DFT results

Crystal & Symmetry & Case & Method & Remark & Result & experiment \\
\hline
Cu$_2$Al$_3$ & I4/mmm & at 4 GPa & GGA-PBEsol & without LO-TO splitting & highest optical phonon frequency at Γ 316 cm-1 & - \\
Pt$_2$TiSc & P4/mmm & - & PET-OMat-S (machine-learned potential) & doubtful: the cell is unstable against strain in DFT & elastic stiffness coefficient c$_{44}$ 42.19 GPa; VRH Poisson's ratio 0.397 & - \\
In$_2$Sc$_2$O & R-3m & - & optPBE-vdW & - & average volume per atom 19 A^3/atom & - \\
Pb$_3$ZrSr$_4$O$_{12}$ & P-1 & biaxially strained by +0.8% in the (010) plane & optB88-vdW & - & computed lowest direct bandgap 1.421 eV & - \\
GaAl3N3As & P3m1 & -0.8% biaxial strain in the (0001) plane & r²SCAN & doubtful: the k-mesh, or the interpolation on it, may be too coarse; without LO-TO splitting & highest optical phonon frequency at Γ 725 cm-1 & - \\
In$_2$GaLaO$_6$ & R-3 & - & GGA-PBEsol & - & average volume per atom 14 A^3/atom & - \\
InPdCa$_2$ & P4/mmm & - & LDA & doubtful: it includes the strain energy of another functional's geometry & E$_{form}$ -0.6 eV atom⁻¹ & - \\
K2YO6Br & Fm-3m & - & BLYP & - & E$_{form}$ -1.2 eV atom⁻¹ & - \\
rocksaline MoMgN$_2$ & - & - & r²SCAN+D3(BJ) & - & wavenumber of the lowest-lying optical phonon at the Brillouin zone centre (negative if imaginary) 126.7 cm-1; average high-frequency dielectric constant 11.09; orientationally averaged refractive index in the long-wavelength limit 3.330 & - \\
Ac$_2$SH$_4$ & R-3m & - & r²SCAN & - & average volume per atom 17 A^3/atom & - \\
Ta$_2$O$_5$ (tantalum pentoxide) & C2/m & biaxially strained by -1% in the (100) plane & r²SCAN & - & largest Ta–ligand distance in the first coordination shell 2.095 Å; strain component in the direction normal to (100) 0.540 % & - \\
VTaCaO$_6$ & Cm & - & GGA-PBEsol & - & average high-frequency dielectric constant 4.730; orientationally averaged refractive index in the long-wavelength limit 2.175 & - \\
Ba$_4$TeSI$_2$ & P2/m & - & r²SCAN & - & average volume per atom 41 A^3/atom & - \\
ScI$_3$ (scandium iodide) & R-3 & biaxially strained by +1.5% in the (0001) plane & r²SCAN+D3(BJ) & - & strain energy per atom 2.167 meV per atom; mean in-plane stress (negative in compression) 0.590 GPa & - \\
InRuZr$_2$ & P4/mmm & at 4 GPa & HSE06 & - & wavenumber of the lowest-lying optical phonon at the Brillouin zone centre (negative if imaginary) 72.61 cm-1 & - \\
AgInTe$_2$ (silver indium telluride) & I-42d & - & r²SCAN & - & E$_{form}$ -0.4 eV atom⁻¹ & formation enthalpy = -115.1 kJ/mol (powder, 298 K, solid-state EMF at 420-489 K) \\
Rb2SeBr4I2 & C2/m & - & SCAN & doubtful & electron band mass 0.37 m_0 & - \\
Ag3Cu2In & P-6m2 & - & HSE06 & doubtful: it includes the strain energy of another functional's geometry & E$_{form}$ 0.1 eV atom⁻¹ & - \\
Ti3TaIn2 & P4/mmm & at 5 GPa & r²SCAN & - & density of states N(E) averaged over approximately E$_F$ ± 0.2 eV 0.606 states/eV per atom & - \\
Y$_4$Te$_3$Se$_2$S$_2$ & C2 & - & r²SCAN & doubtful & hole effective mass (harmonic mean over directions) 0.710 m_0 & - \\
Al$_5$N$_2$P$_3$ & R3m & constrained to the Ga$_5$N$_2$P$_3$ lattice & HSE06 & - & computed energy band gap 0.8 eV & - \\
InGa3P3As & R3m & - & GGA-PBEsol & - & E$_{form}$ -0.3 eV atom⁻¹ & - \\
CaRu2GeAs & I4mm & - & GGA-PBEsol & - & average volume per atom 18 A^3/atom & - \\
SrRaSTe & R3m & uniaxially strained by +1% along [0001] & MS-B86bl & - & average volume per atom 38 A^3/atom & - \\
CrGeSTe & R-3m & - & optB86b-vdW & - & density of states N(E) averaged over approximately E$_F$ ± 0.2 eV 0.345 states/eV per atom; spin polarization near E$_F$ 96.07 %; largest single-site spin moment (m$_{max}$) 3.714 μ_B & - \\
Ti6GaSb & Pm-3 & - & GGA-PBEsol & - & average volume per atom 16 A^3/atom & - \\
FeSi2 & Fm-3m & +2.4% biaxial strain in the (001) plane & WC & - & wavenumber of the lowest-lying optical phonon at the Brillouin zone centre (negative if imaginary) 283.1 cm-1 & - \\
α-rhombohedral boron & - & at 7.5 GPa & LDA & - & computed lowest direct bandgap 1.550 eV & B (amorphous): smallest direct gap = 1.38 eV (film, from spectral dependence of imaginary permittivity, optical constants) \\
LaMn2Ga2 & I4/mmm & - & PET-OMat-S (machine-learned potential) & not the ground state & average volume per atom 20 A^3/atom & - \\
C2ClNO & P-1 & - & HSE06+D3(BJ) & - & average volume per atom 18 A^3/atom & - \\
CoNb$_4$ & I4/m & constrained to the Nb$_4$Rh lattice & r²SCAN & - & average nearest-neighbor distance ⟨d$_{NN}$⟩ 2.779 Å; Co-site bond length averaged over the 8 nearest neighbours 2.779 Å & - \\
ZnMg$_3$Na$_2$Rb$_2$As$_4$ & Fmm2 & - & r²SCAN & doubtful & hole effective mass (harmonic mean over directions) 0.583 m_0 & - \\